{"formula": "La2Al4SnSi3", "sg": "Amm2", "xc": "mBEEF", "formation energy [eV per atom]": -0.3}
{"formula": "triclinic ordered Mg₀.₅Hg₀.₅S", "sg": "P1, triclinic", "case": "Zn substitutional on Mg (site 1 of 2), 1-in-8 replacement", "xc": "DFT-r2SCAN", "substitution energy [eV]": 1.4}
{"formula": "tetragonal GaInAg₂Te₄", "sg": "I4̄2m, tetragonal", "case": "neutral antisite Ag on the Ga sublattice, 32-atom supercell, referenced to the pure elements", "xc": "DFT-HSE06", "remark": "doubtful: it includes the strain energy of another functional's geometry", "formation energy [eV]": 2.0}
{"formula": "tetragonal AgScY₂", "sg": "P4/mmm, tetragonal", "case": "Ta substitutional on Sc, 1-in-8 replacement", "xc": "DFT-r2SCAN", "substitution energy [eV]": 0.7}
{"formula": "monoclinic Ni₃Pd", "sg": "C2/m, monoclinic", "case": "(010) slab, t_film = 7.7 Å", "xc": "DFT-r2SCAN", "magnetic moment [μB per atom]": 0.7}
{"formula": "monoclinic ZnCd₅SeTe₅", "sg": "Cm, monoclinic", "case": "neutral Se self-interstitial, 36-atom supercell", "xc": "DFT-r2SCAN", "largest shift of a host atom [Å]": 1.361}
{"formula": "orthorhombic Al₄InTe₇", "sg": "Pmn2₁, orthorhombic", "case": "Pb substitutional on Al (site 2 of 2), 1-in-16 replacement", "xc": "DFT (LDA)", "remark": "doubtful: it includes the strain energy of another functional's geometry", "substitution energy [eV]": 0.6}
{"formula": "cubic Ni₇Cr", "sg": "Fm3̄m, cubic", "case": "Ag substitutional on Ni (next to 12 Ni), 1-in-28 replacement", "xc": "DFT-r2SCAN", "substitution energy [eV]": 1.1}
{"formula": "NbSeO5", "sg": "P1", "case": "neutral O vacancy (site 5 of 10), 28-atom cell, from the pure elements", "xc": "optB88-vdW", "remark": "doubtful: it includes the strain energy of another functional's geometry", "formation energy [eV]": 0.3}
{"formula": "orthorhombic Zn₂Fe", "sg": "Cmcm, orthorhombic", "case": "(001) slab, t_film = 6.3 Å", "xc": "DFT-r2SCAN", "computed band gap [eV]": 0.0}
{"formula": "cubic IrRuZrSc", "sg": "F4̄3m, cubic", "case": "Hf substitutional on Sc, 1-in-8 replacement", "xc": "BLYP", "remark": "doubtful: it includes the strain energy of another functional's geometry", "substitution energy [eV]": 0.4}
{"formula": "Al3AsSb2", "sg": "P63mc", "xc": "DFT (LDA)", "hole mass (harmonic mean over directions) [m_e]": 0.221, "shear modulus (Hill average) [GPa]": 31.93, "Young's modulus (Hill average) [GPa]": 81.55, "elastic constant C11 [GPa]": 107.2, "elastic constant C12 [GPa]": 41.42}
{"formula": "monoclinic GaIn₆As₇", "sg": "Cm, monoclinic", "case": "Te substitutional on As (site 3 of 7), 1-in-21 replacement", "xc": "DFT-HSE06", "remark": "doubtful", "substitution energy [eV]": 0.6}
{"formula": "orthorhombic Al₃GaBAs₅", "sg": "Imm2, orthorhombic", "xc": "DFT-PBEsol", "remark": "doubtful", "mean electronic relative permittivity": 11.48, "long-wavelength refractive index (mean over directions)": 3.388}
{"formula": "tetragonal SnCd₄Se₅", "sg": "I4/mmm, tetragonal", "case": "(001) slab, t_film = 14.2 Å", "xc": "DFT-PBEsol", "work function [eV]": 4.4}
{"formula": "In2S3", "sg": "I41/amd", "case": "As substituting for S (site 1 of 3), 1 in 24", "measured": "undoped In2S3 (I41/amd): band gap = 2.12 eV (powder, optical characterisation)", "xc": "DFT-HSE06", "remark": "doubtful: a missing or small moment may come from starting with too little spin, or none", "computed widest gap near the Fermi level [eV]": 1.013, "computed gap between filled and empty levels [eV]": 0.000, "net spin moment of the cell [μB]": 0.000, "largest spin moment on one atom [μB]": 0.000}